| formula | space group | case | method | remark | result | experiment |
|---|---|---|---|---|---|---|
| BaLuCuSe3 | Cmcm | - | DFT (r2SCAN) | - | minimum optical phonon frequency ω_min at the Γ point (imaginary modes negative) 47.74 1/cm | - |
| RbMgAgTe2 | #119 | +0.5% strain applied along the [001] axis | DFT (PBEsol) | - | minimum optical phonon frequency ω_min at the Γ point (imaginary modes negative) 47.23 1/cm; direction-averaged optical dielectric constant 6.334; mean long-wavelength refractive index 2.517 | - |
| V3Al | #123 | biaxial ε_∥ = -0.8%, (100) plane | hybrid DFT (HSE06) | - | minimum optical phonon frequency ω_min at the Γ point (imaginary modes negative) 171.2 1/cm | - |
| AgPCO | P21/m | - | DFT (LDA) | without LO-TO splitting | highest optical phonon frequency at Γ 1954 1/cm | - |
| Mg5Pd | P-62m | - | SCAN+rVV10 | - | V/N 18.9 A^3/atom | - |
| SrMg2Zr3N6 | #12 | - | DFT (LDA) | - | calculated band gap 0.71 eV | - |
| A15 wolfram | - | biaxial ε_∥ = +0.75%, (001) plane | mBEEF | - | DOS within ~0.2 eV of E_F 0.298 states/eV per atom; elastic strain energy 3.790 meV/atom; mean biaxial stress (tension positive) 5.327 GPa | - |
| In3PBi2 | #156 | - | DFT (LDA) | without LO-TO splitting | highest optical phonon frequency at Γ 287 1/cm | - |
| RbNbO3 (rubidium niobate) | #99 | constrained to the KNbO3 lattice | DFT (PBEsol) | - | minimum optical phonon frequency ω_min at the Γ point (imaginary modes negative) -106.5 1/cm; direction-averaged optical dielectric constant 5.976; mean long-wavelength refractive index 2.445; birefringence (n_e − n_o) -0.222 | - |
| W2CrSi2C5 | #156 | - | PBEsol+SOC | - | DOS within ~0.2 eV of E_F 0.424 states/eV per atom; maximum local spin moment 1.391 Bohr magnetons; maximum absolute local orbital moment 0.043 Bohr magnetons | - |
| Ba2CuAuO4 | #123 | - | hybrid DFT (HSE06) | - | bulk elastic modulus 41 GPa | - |
| CrGeS2 | #166 | - | MACE-MPA-0 (machine-learned potential) | not the ground state | bulk elastic modulus 42 GPa | - |
| MgCdZn2 | #139 | constrained to the MgAuZn2 lattice | DFT (PBEsol) | - | DOS within ~0.2 eV of E_F 0.291 states/eV per atom; average Fermi velocity 11.58 10⁵ m/s; orientationally averaged unscreened plasma frequency 9.334 eV; direction-averaged resistivity scaling figure of merit (ρ_0λ) 7.725 10⁻¹⁶ Ω m²; Drude ħω_p (ab-plane component) 9.243 eV; Drude plasma energy ħω_p along the c axis 9.423 eV | - |
| Al5As4Sb | #44 | - | PET-OMAD-S (machine-learned potential) | without LO-TO splitting | highest optical phonon frequency at Γ 357 1/cm | - |
| Ru3Ni2 | #65 | - | DFT (PBEsol) | - | Debye temperature from elastic constants 492.6 K | - |
| Fr4AuBr3 | #65 | - | MS0 | - | electron effective mass 0.58 m₀ | - |
| KCuC2 | P4/mmm | - | vdW-DF3-opt2 | without LO-TO splitting | highest optical phonon frequency at Γ 1970 1/cm | KCuC2 (P42/mmc): highest zone-centre phonon = 1959 cm⁻¹ (powder, Raman) |
| TiRhNiAl | #216 | - | BEEF-vdW | - | V/N 13.8 A^3/atom | - |
| BaAuCuGe2 | #119 | - | PET-OMat-S (machine-learned potential) | - | minimum optical phonon frequency ω_min at the Γ point (imaginary modes negative) 18.40 1/cm | - |
| Hf4Pd | #139 | - | PET-MAD-S 1.6 (machine-learned potential) | - | V/N 20.6 A^3/atom | - |
| CdZrIrNi | #216 | - | BLYP+SOC | - | DOS within ~0.2 eV of E_F 0.665 states/eV per atom | - |
| MgCdSTe | R3m | +1% biaxial strain in the (0001) plane | DFT (LDA) | - | calculated minimum direct band gap 0.662 eV | - |
| Mo2Ti3Mn | #166 | constrained to the Ta2Ti3Mn lattice | DFT (PBEsol) | - | DOS within ~0.2 eV of E_F 1.052 states/eV per atom | - |
| Pb6HgS6Se | #160 | - | DFT (PBEsol) | - | electron effective mass 0.20 m₀ | - |
| Ta4CoP | #97 | - | DFT (r2SCAN) | doubtful | bulk resistivity at room temperature 78.9 μΩ-cm | - |
| NiB (nickel monoboride) | #63 | - | hybrid DFT (HSE06) | doubtful: it includes the strain energy of another functional's geometry | E_f -0.24 eV per atom | formation enthalpy = -46.4 kJ/mol (orthorhombic, 298 K) |
| Ni5Sn | #65 | - | DFT (PBEsol) | - | DOS within ~0.2 eV of E_F 1.393 states/eV per atom; spin polarization P close to the Fermi level -10.28 %; Hill-averaged shear modulus G_H 73.90 GPa; Hill Young's modulus E_H 197.6 GPa; maximum local spin moment 0.063 Bohr magnetons; ν_H 0.337 | - |
| Cs2Au2HfSe3S | #1 | constrained to the Cs2Ag2HfSe3S lattice | DFT (PBEsol) | without LO-TO splitting | highest optical phonon frequency at Γ 341 1/cm | - |
| SrCaNBr | P-3m1 | - | DFT (PBEsol) | - | V/N 21.7 A^3/atom | - |
| TiPtHg | P4/nmm | - | HISS | - | V/N 17.6 A^3/atom | - |
| Ag2CdGeS4 | #82 | biaxial ε_∥ = +2.25%, (001) plane | DFT (LDA) | - | elastic strain energy 3.679 meV/atom; mean biaxial stress (tension positive) 1.189 GPa | - |
| Ag4NiAu | #123 | constrained to the Rh4NiAu lattice | WC | - | DOS within ~0.2 eV of E_F 0.390 states/eV per atom | - |